DFT results

PBEsol predicts that CSi3 in No. 156 (+0.5% biaxial strain in the (0001) plane) has a volume per atom of 15 Å³ per atom. PBEsol predicts that ZrTa6C7 in R-3m (-1% uniaxial strain along [0001]) has a DOS near E_F (about ±0.4 eV) of 0.294 states/eV per atom, an energy relative to the unstrained structure of 1.641 meV/atom and a uniaxial tensile stress (negative in compression) of -4.730 GPa. PET-MAD-S 1.6 (machine-learned potential) gives Sr2ZrTiO6 in I4/m (-1% uniaxial strain along [001]) an energy relative to the unstrained structure of 1.173 meV/atom and a uniaxial tensile stress (negative in compression) of -2.891 GPa. PBE predicts that TaGeSi in No. 107 (-0.75% biaxial strain in the (001) plane) has a volume per atom of 15 Å³ per atom. PBEsol predicts that GaInO3 in No. 148 (+0.8% biaxial strain in the (0001) plane) has an electron effective mass of 0.17 m0. LDA gives GaS in No. 187 a theoretical direct band gap of 1.536 eV. Experimentally, GaS (P63/mmc) has a smallest direct gap of 2.92 eV (modulated reflectance at room temperature). r2SCAN predicts that GeSi4C5 in I-4m2 has a volume per atom of 11 Å³ per atom. PBE gives Ge2STe in No. 6 a cell length a of 4.383 Å, a lattice parameter b of 4.003 Å, a c-axis length of 6.082 Å, a crystallographic density D_x of 4.769 g/cm^3, a mean nearest-neighbour (NN) spacing of 2.558 Å and an interaxial angle β in the conventional cell of 95.69 degrees. PBE gives a sheet of VSe2 (+3% uniaxial strain along a shortest lattice vector) a DOS near E_F (about ±0.2 eV) of 0.483 states/eV per atom, a spin polarization around the Fermi energy of 0.64 %, a maximum local spin moment of 0.836 Bohr magnetons, an energy relative to the unstrained structure of 5.034 meV/atom and a uniaxial stress (tension positive) of 1.733 N/m. HSE06 gives a sheet of Cu2WS4 (+1% uniaxial strain in its plane, at right angles to a shortest lattice vector) a theoretical direct band gap of 2.941 eV. optB88-vdW predicts that Zn2AsBr in No. 160 (+1.5% shear strain between [0001] and [1-100]) (remark: without LO-TO splitting) has a highest optical phonon frequency at Γ of 265 cm^-1. rev-vdW-DF2 gives GeGaSbTe4 in R3m a volume per atom of 30 Å³ per atom.